We ran r²SCAN on Ca3 Co1 O6 Rh1 [R-3c] and found that its V/N is 11.8 Å³/atom. We ran LAK on Ba2 P4 Sr1 Zn2 [C2/m] and found that its V/N is 25.6 Å³/atom. We ran r2SCAN+rVV10 on Cd2 S3 Te1 Zn2 [C2] and found that its V/N is 24.0 Å³/atom. We ran r²SCAN on Ca1 Li2 O4 Si1 [I-42m] and found that its V/N is 10.2 Å³/atom. Experimentally, it has a volume of 10.33 Å³/atom (diffraction). When Ga1 Ir2 O6 [P321] is calculated with r²SCAN, the V/N is 10.2 Å³/atom. When cubic LaAlO3 is calculated with HSE, the V/N is 10.8 Å³/atom. As measured, it has a volume of 11.08 Å³/atom (diffraction). We ran HSE on CaV3O8 [C2/m] and found that its V/N is 13.4 Å³/atom. We ran r²SCAN on NdFe4Al8 [I4/mmm] and found that its V/N is 14.9 Å³/atom. We ran r²SCAN on Ba5B4TeO14 [P4/mnc] and found that its V/N is 14.3 Å³/atom. We ran r2SCAN+U on Cr1 Li3 O4 [P2_12_12_1] and found that its V/N is 10.6 Å³/atom. We ran r²SCAN on pyrochlore Dy2V2O7 and found that its V/N is 11.3 Å³/atom. We ran r²SCAN on AgZnGaTe3 [Cm] and found that its V/N is 30.0 Å³/atom. When Ga2 N2 Ta1 Ti3 [P3m1] is calculated with r²SCAN, the V/N is 13.1 Å³/atom. We ran r²SCAN on double perovskite Sr2CuTeO6 and found that its V/N is 12.6 Å³/atom. As measured, Sr2CuTeO6 (I4/m) has a volume of 12.49 Å³/atom (diffraction). We ran SCAN on B3 BeTe and found that its V/N is 22.5 Å³/atom. When BeSiAsP [I212121] is calculated with r²SCAN, the V/N is 17.8 Å³/atom. We ran r2SCAN+rVV10 on Ce1 Ga3 Pd2 [P6/mmm] and found that its V/N is 17.7 Å³/atom. Measurements on it find a volume of 17.88 Å³/atom (diffraction). We ran r²SCAN on Nd1 Th8 [I4/mmm] and found that its V/N is 32.2 Å³/atom. When Co1 Hf3 N1 [Cmcm] is calculated with r²SCAN, the V/N is 15.4 Å³/atom. We ran r²SCAN on Hg2 Sn1 Th1 [P4/mmm] and found that its V/N is 25.9 Å³/atom. When Ag1 Cu8 [I4/mmm] is calculated with r²SCAN, the V/N is 12.1 Å³/atom. When Ba2 Co1 O4 [P2_1/c] is calculated with r2SCAN+U, the V/N is 17.0 Å³/atom. Experimentally, Ba2 Co1 O4 (P21/c) has a volume of 16.64 Å³/atom (293 K, diffraction). We ran r²SCAN on Au1 Pb2 Sr2 [C2/m] and found that its V/N is 31.2 Å³/atom. When NiCoS4 [P21/c] is calculated with r²SCAN, the V/N is 14.7 Å³/atom. We ran r2SCAN+rVV10 on K1 Mn1 O4 [P2_1/c] (spin-paired calculation) and found that its V/N is 14.8 Å³/atom. As measured, K1 Mn1 O4 (Pnma) has a volume of 16.20 Å³/atom (diffraction). We ran HSE on Cu1 O4 Ru1 [Pnc2] and found that its V/N is 9.9 Å³/atom. When In1 Sb1 Ti6 [Amm2] is calculated with r²SCAN, the V/N is 18.0 Å³/atom. We ran r²SCAN on FeIrO4 [I41md] and found that its V/N is 10.3 Å³/atom. We ran r²SCAN on Rh1 Sn1 Zr1 [P-62c] and found that its V/N is 19.0 Å³/atom. We ran r²SCAN on perovskite Mn2FeSbO6 and found that its V/N is 10.7 Å³/atom. When La1 Mn1 Si2 [Cmcm] is calculated with revTPSS, the V/N is 18.1 Å³/atom. In experiments on it, the volume is 18.86 Å³/atom (293 K, diffraction). When Ge2 Mn1 Rh4 [R-3m] is calculated with r²SCAN, the V/N is 14.5 Å³/atom.